DFT results

[TM] hexagonal Ge1 In2 Ni3 in P6/mmm, -2.4% equibiaxial strain in (11-20), other strain components zero: density of states within about 0.2 eV of the Fermi level = 0.526 states/eV per atom
[EAM (force field)] TiCoAl in I4mm (remark: doubtful: it relaxed to a cell whose proportions differ from the given one's by over 8%): volume = 15.0 Å³ per atom
[LDA] cubic Pd3 Ru1 in Pm-3m: bulk modulus = 260 GPa
[HISS] rhombohedral Ag2 Zn3 in R-3m: density of states within about 0.2 eV of the Fermi level = 0.185 states/eV per atom
[HISS] hexagonal Cu1 La3 Se7 Sn1 in P6_3, (0001) biaxial strain, ε = +2.4%: calculated band gap = 2.66 eV
[PET-MAD-S 1.6 (machine-learned potential)] Mg4Hg2Se4TeS in Cm: volume = 27.9 Å³ per atom
[HISS] triclinic ordered Al0.2In0.8P0.8Sb0.2 in P1: volume = 25.7 Å³ per atom
[r2SCAN] rhombohedral strontium carbonate in R3m, +1% uniaxial deformation along [1-100]: static dielectric constant = 8.0 [expt.: unstrained SrCO3 (Pnma): static permittivity 8.85 (powder, 298 K, dielectric measurement at 200 kHz)]